Task: estimate the DFT (PBE) result for a two-dimensional crystal of InS (at the lattice parameters of InSe).
Answer: computed band gap 1.0 eV

Q: What does HSE06@PBE give for BiCl₆Rb₃ [Fm-3m]?
A: The computed band gap is 4.9 eV.

Task: estimate the DFT (r2SCAN) result for O₂Si [Pccn] ((100)-plane biaxial strain: +1%).
Answer: computed band gap 6.3 eV
Measurements on unstrained O2Si (P3121) find a band gap of 8.6 eV (XPS valence edge plus core-level electron energy loss onset).

Q: What does hybrid DFT (HSE06) give for a two-dimensional crystal of ordered WSe₁.₅Te₀.₅?
A: The computed band gap is 1.9 eV.

Q: What does hybrid DFT (HSE06) give for GeO₆SiTi [P2]?
A: The computed band gap is 6.1 eV.

Task: estimate the HSE06@PBE result for GaHO₂ [Pa-3].
Answer: computed band gap 3.9 eV
Experimentally, GaHO2 (Pnma) has a band gap of 4.9 eV (nanostructure, UV-vis absorption).

Q: What does MS2 give for a two-dimensional crystal of Bi₂Te₃ (in-plane strain: +1%, biaxial)?
A: The computed band gap is 1.0 eV.

Task: estimate the GW (G₀W₀@PBE) result for KLiHI [P4mm] (+1.5% biaxial strain in the (100) plane).
Answer: computed band gap 5.6 eV

Task: estimate the HSEsol result for Cl₆NaRb₂Sb [Fm-3m] (at the lattice parameters of Rb₂CuSbCl₆).
Answer: computed band gap 3.8 eV

Task: estimate the GLLB-SC result for BiKO₆Sn₂ [Amm2] (at 8 GPa).
Answer: computed band gap 4.3 eV

Q: What does LAK give for HfN₃TiZr [P3m1] (uniaxially strained by +0.5% along [0001])?
A: The computed band gap is 0.0 eV.

Q: What does GW (G₀W₀@PBE) give for cubic perovskite O₃SnSr (uniaxially strained by -2% along [111])?
A: The computed band gap is 2.5 eV.
In the lab, unstrained O3SnSr (perovskite, Pnma) shows an optical gap of 4.06 eV.

Q: What does GW (G₀W₀@PBE) give for AsGa₃P₂ [P3m1] ((0001)-plane biaxial strain: -0.8%)?
A: The computed band gap is 1.8 eV.

Q: What does SCAN give for hexagonal GaN?
A: The computed band gap is 2.2 eV.
Experimentally, it has a band gap of 3.4 eV (wurtzite, optical).

Task: estimate the DFT (r2SCAN) result for 4H-SZn (P63mc starting geometry).
Answer: computed band gap 2.6 eV
Measurements on SZn (P63mc) find a band gap of 3.85 eV (4H).

Q: What does PBE+D3 give for La₂O₉Si₃ [P6₃/m]?
A: The computed band gap is 4.6 eV.

Q: What does DFT (r2SCAN) give for ordered Hf₀.₅Zr₀.₅Si₀.₅Ge₀.₅ [Pm] ((001)-plane biaxial strain: -2%)?
A: The computed band gap is 0.0 eV.

Q: What does DFT (PBE) give for ReW [Pm-3m] (at 16 GPa)?
A: The computed band gap is 0.0 eV.

Q: What does DFT (r2SCAN) give for a two-dimensional crystal of Hf₂Se₆V?
A: The computed band gap is 0.0 eV.

Q: What does DFT (PBEsol) give for a sheet of In2Ga2SSe3 (+0.75% biaxial strain in its plane)?
A: The computed band gap is 1.6 eV.

Task: estimate the HSEsol result for CsInMoO₈W [P3m1].
Answer: computed band gap 5.7 eV

Task: estimate the HSE03 result for rock-salt BaS [Fm-3m].
Answer: computed band gap 2.9 eV
In the lab, BaS (Fm-3m) shows a band gap of 3.81 eV (NaCl type, single crystal, 2 K, indirect, X conduction band to Gamma valence band).

Q: What does HSE06@PBE give for rhombohedral perovskite AlLaO₃?
A: The computed band gap is 6.0 eV.
In the lab, it shows a band gap of 5.6 eV (single crystal, optical measurement).

Task: estimate the hybrid DFT (HSE06) result for ordered SnS₀.₂₅Se₀.₇₅ [Pm].
Answer: computed band gap 1.1 eV
Measurements on SnS0.25Se0.75 (alloy, Pnma) find a band gap of 0.94 eV (300 K).